Within vdW-DF-cx, ScNi4Ga (F-43m, cubic) is found to have a density of electronic states g(E) within roughly 0.4 eV on either side of the Fermi level of 0.760 states/eV per atom.
Zn incorporated on the Pt sublattice (Zn_Pt) in PtPd2Ni9 (P4/mmm, tetragonal) (substitution level 1/4) was studied in GGA-PBEsol, where its density of electronic states g(E) within roughly 0.4 eV on either side of the Fermi level equals 1.463 states/eV per atom, its spin polarization near the Fermi level equals -58.69 %, its total spin moment ms of the cell equals 27.07 μ_B and its largest local magnetic moment (spin contribution) equals 0.725 μ_B.
Within r²SCAN, CrFeAs (P-62m) (remark: not the ground state) is found to have a density of electronic states g(E) within roughly 0.4 eV on either side of the Fermi level of 1.006 states/eV per atom, a spin polarization near the Fermi level of 3.29 % and a largest local magnetic moment (spin contribution) of 2.796 μ_B. Measurements on it find an ordered moment of 1.38 μB (single crystal, for Cr, 2.5 K, single-crystal neutron diffraction).
Within optB88-vdW, As incorporated on the In sublattice (As_In) (site 1 of 2) in In3Te4 (R-3m, rhombohedral) (substitution level 1/12) is found to have a density of electronic states g(E) within roughly 0.4 eV on either side of the Fermi level of 0.293 states/eV per atom.
Zr6PtSb2 (P31m, trigonal) was studied in MS-B86bl, where its density of electronic states g(E) within roughly 0.4 eV on either side of the Fermi level equals 0.717 states/eV per atom.
Within r²SCAN, Ti4Si2CdSb5 (Amm2) (middle pair) is found to have a density of electronic states g(E) within roughly 0.4 eV on either side of the Fermi level of 0.537 states/eV per atom and a defect pairing energy (negative when pairing is favourable) of 0.243 eV.
Within GGA-PBEsol, Ni incorporated on the Pt sublattice (Ni_Pt) in Ca2Pt2In (C2/c, monoclinic) (8.33% Ni-doped) is found to have a density of electronic states g(E) within roughly 0.4 eV on either side of the Fermi level of 0.404 states/eV per atom.
Within GGA-PBEsol, TaPd2 (Immm) is found to have a density of electronic states g(E) within roughly 0.4 eV on either side of the Fermi level of 0.583 states/eV per atom.
A neutral In-on-Ba antisite in Ba2Ag3In6 (P31m) (33-atom cell) was studied in r²SCAN, where its density of electronic states g(E) within roughly 0.4 eV on either side of the Fermi level equals 0.463 states/eV per atom.
Within HSE, WRu2Ni (P4/mmm, tetragonal) is found to have a density of electronic states g(E) within roughly 0.4 eV on either side of the Fermi level of 0.387 states/eV per atom.
Within GGA-PBEsol, a neutral Si-site vacancy (V_Si) (site 4 of 6) in Si6GeSn5 (Cm, monoclinic) (supercell of 36 atoms) is found to have a density of electronic states g(E) within roughly 0.4 eV on either side of the Fermi level of 0.224 states/eV per atom.
A neutral W-on-As antisite defect (W_As) (next to 3 Mo and 1 P) in WMo3P6As2 (Cm, monoclinic) (supercell of 36 atoms) was studied in HSE, where its density of electronic states g(E) within roughly 0.4 eV on either side of the Fermi level equals 0.144 states/eV per atom.
Hf7C3 (R-3m, rhombohedral) was studied in MS-B86bl, where its density of electronic states g(E) within roughly 0.4 eV on either side of the Fermi level equals 0.575 states/eV per atom.
A neutral La-on-Au antisite defect (La_Au) in La3Au2Cu4 (C2/m, monoclinic) (supercell of 27 atoms) was studied in HSE, where its density of electronic states g(E) within roughly 0.4 eV on either side of the Fermi level equals 0.614 states/eV per atom.
Within vdW-DF3-opt2, Cd substituting for Al (next to 6 Al, 4 Ni and 4 Ru) in RuRhNiAl3 (P4mm) (1 in 12) is found to have a density of electronic states g(E) within roughly 0.4 eV on either side of the Fermi level of 0.360 states/eV per atom.
Within N12, Ba2Pd4AuGe3 (P-4m2) is found to have a density of electronic states g(E) within roughly 0.4 eV on either side of the Fermi level of 0.545 states/eV per atom.
Within r²SCAN, Ta substituting for Mo (next to 5 S and 1 Se) in Mo2V2S7Se (P1) (1 in 4) is found to have a density of electronic states g(E) within roughly 0.4 eV on either side of the Fermi level of 0.392 states/eV per atom, a spin polarization near the Fermi level of -23.43 %, a total spin moment ms of the cell of 3.578 μ_B and a largest local magnetic moment (spin contribution) of 0.923 μ_B.
A substitutional Sb atom (Sb_Ag) in hcp Ag (5.56% Sb-doped) was studied in rSCAN, where its density of electronic states g(E) within roughly 0.4 eV on either side of the Fermi level equals 0.276 states/eV per atom.
Within HISS, neutral H in an interstitial position (H_i) in NbPt (P4/mmm, tetragonal) (supercell of 32 atoms) is found to have a density of electronic states g(E) within roughly 0.4 eV on either side of the Fermi level of 0.377 states/eV per atom.
W incorporated on the Sc sublattice (W_Sc) (next to 2 As and 3 S) in Sc8As4S3 (C2/m, monoclinic) (substitution level 1/16) was studied in GGA-PBEsol, where its density of electronic states g(E) within roughly 0.4 eV on either side of the Fermi level equals 0.422 states/eV per atom.
Li incorporated on the Zn sublattice (Li_Zn) (site 1 of 4) in IrCuZn6 (Pmm2, orthorhombic) (substitution level 1/24) was studied in HSE, where its density of electronic states g(E) within roughly 0.4 eV on either side of the Fermi level equals 0.249 states/eV per atom.
The neutral Y self-interstitial (Y_i) in YCu6O8Cl (Fm-3m, cubic) (supercell of 32 atoms) was studied in r²SCAN, where its density of electronic states g(E) within roughly 0.4 eV on either side of the Fermi level equals 0.369 states/eV per atom.
Within r²SCAN, Ag incorporated on the Ir sublattice (Ag_Ir) in IrCoSi (P4/nmm, tetragonal) (substitution level 1/8) (remark: doubtful: a missing or small moment may come from starting with too little spin, or none) is found to have a density of electronic states g(E) within roughly 0.4 eV on either side of the Fermi level of 0.918 states/eV per atom.
Within r²SCAN-L, Ta2WMo5N8 (P3m1, trigonal) is found to have a density of electronic states g(E) within roughly 0.4 eV on either side of the Fermi level of 0.367 states/eV per atom.
Zn incorporated on the Pd sublattice (Zn_Pd) (site 2 of 2) in D022 NbPd3 (I4/mmm, tetragonal) (substitution level 1/27) was studied in GGA-PBEsol, where its density of electronic states g(E) within roughly 0.4 eV on either side of the Fermi level equals 0.513 states/eV per atom.
Within HSE, BaCa2RuFe2O9 (P3m1, trigonal) is found to have a density of electronic states g(E) within roughly 0.4 eV on either side of the Fermi level of 0.073 states/eV per atom, a spin polarization near the Fermi level of 93.43 % and a largest local magnetic moment (spin contribution) of 3.897 μ_B.
Within HSE, BaMgCu2Si2 (P-3m1, trigonal) is found to have a density of electronic states g(E) within roughly 0.4 eV on either side of the Fermi level of 0.389 states/eV per atom, a shear modulus (VRH average) of 44.60 GPa, an isotropic Young's modulus in the Voigt–Reuss–Hill (VRH) scheme of 109.5 GPa, an elastic stiffness constant C11 of 145.6 GPa, an elastic stiffness constant C12 of 37.43 GPa and an elastic stiffness constant C13 of 31.33 GPa.
Within SG4, Au incorporated on the Ti sublattice (Au_Ti) (7-fold site) in Ti3B4 (C2/m, monoclinic) (substitution level 1/15) is found to have a density of electronic states g(E) within roughly 0.4 eV on either side of the Fermi level of 0.360 states/eV per atom.
Nb6Se3S (Amm2, orthorhombic) was studied in MS-B86bl, where its density of electronic states g(E) within roughly 0.4 eV on either side of the Fermi level equals 0.511 states/eV per atom.
Within r²SCAN, the neutral Ti self-interstitial (Ti_i) in HfTi5AlC3 (R3m, rhombohedral) (supercell of 40 atoms) is found to have a density of electronic states g(E) within roughly 0.4 eV on either side of the Fermi level of 0.501 states/eV per atom.
A neutral Al-on-Ni antisite defect (Al_Ni) in NbCoNiAl (F-43m, cubic) (supercell of 32 atoms) was studied in TM, where its density of electronic states g(E) within roughly 0.4 eV on either side of the Fermi level equals 0.729 states/eV per atom, its spin polarization near the Fermi level equals -30.83 %, its total spin moment ms of the cell equals 7.888 μ_B and its largest local magnetic moment (spin contribution) equals 0.915 μ_B.
S incorporated on the C sublattice (S_C) in Hf4TiC2N3 (Immm, orthorhombic) (substitution level 1/6) was studied in r²SCAN, where its density of electronic states g(E) within roughly 0.4 eV on either side of the Fermi level equals 0.324 states/eV per atom.